Calculated properties

In experiments on MgSiAs2 (I-42d), the optical gap is 1.83 eV (at an unstated temperature). DD-RSH-CAM predicts that chalcopyrite MgSiAs₂ (space group I-42d, #122) has a calculated maximum bandgap in the neighbourhood of the Fermi energy of 1.925 eV and a calculated occupied-unoccupied gap of 1.925 eV.
HSE predicts that Ag on the Pd site (site 2 of 3) in IrPd₅ (space group P-6m2, #187) (on 1 of 45 sublattice sites) has a N(E) within ~0.4 eV of EF of 1.237 states/eV per atom.
HSE gives a neutral La antisite on the Cu site (next to 6 Cu and 6 La) in La₃Cu₈Zn (space group P3m1, #156) (periodic cell with 36 atoms) a N(E) within ~0.4 eV of EF of 0.423 states/eV per atom.
When OsSi2 (Cmce) is measured, the band gap is 1.4 eV (thermal activation of high-temperature resistivity). HSE gives OsSi₂ (space group Cmce, #64) a calculated maximum bandgap in the neighbourhood of the Fermi energy of 1.489 eV and a calculated occupied-unoccupied gap of 1.489 eV.
HSE gives a neutral Cu antisite on the Mg site (next to 5 Cu and 3 Ir) in Mg₃IrCu₂ (space group P-3m1, #164) (periodic cell with 48 atoms) a N(E) within ~0.4 eV of EF of 0.255 states/eV per atom.
r²SCAN predicts that Sr4Ca4MgAg3 (space group P1) (remark: doubtful: the cell and its end members may not have kept one structure) has an enthalpy of mixing ΔH_mix from the C2/m end members SrCaAg and SrCaMg of 9.997 meV per atom.
GGA-PBEsol gives a (100)-cut slab of RbCaSb (~11 Å thick) a VBM depth below vacuum of 3.33 eV.
PBEsol+U predicts that Li on the vanadium site in tetragonal LaVO₄ (on 1 of 6 sublattice sites) has a total magnetization of the cell of 4 Bohr magnetons and a largest on-site spin moment of 0.845 Bohr magnetons.
r²SCAN gives a neutral O interstitial defect in In₆GaPAs₆ (space group R3m, #160) (42-atom host supercell, chemical potentials taken from the elemental phases) a formation energy E_f of -0.79 eV.
r2SCAN+SOC gives Tl on the In site in Mg₉InSn₂ (space group P4/mmm, #123) (on 1 of 4 sublattice sites) a N(E) within ~0.4 eV of EF of 0.360 states/eV per atom.
Measurements on BiSeI (Pnma) find a volume of 32.34 Å³/atom (293 K, diffraction). HSE06+D3 predicts that BiSeI (space group P2₁/m, #11) has an average volume per atom of 36.8 Å3/atom.
SOGGA predicts that the (110) surface of Sc5Sb4S (space group I4/mmm) (5.7 Å film) has a N(E) within ~0.2 eV of EF of 0.413 states/eV per atom.
r²SCAN gives Fe substituting for Ag in AgAlO2 (space group P63/mmc) (1 in 8) a substitution energy E_sub of 0.46 eV.
GGA-PBEsol predicts that a neutral Sc vacancy in ScTiIr (space group P31m, #157) (periodic cell with 27 atoms) has a N(E) within ~0.4 eV of EF of 1.078 states/eV per atom.
optB88-vdW gives Ir substituting for Y in M'-YTaO4 (space group P2/c) (1 in 4) (remark: doubtful: it includes the strain energy of another functional's geometry) a substitution energy E_sub of 9.88 eV.
mBEEF predicts that Zr₃SnO₈ (space group I-42m, #121) has an average volume per atom of 11.5 Å3/atom.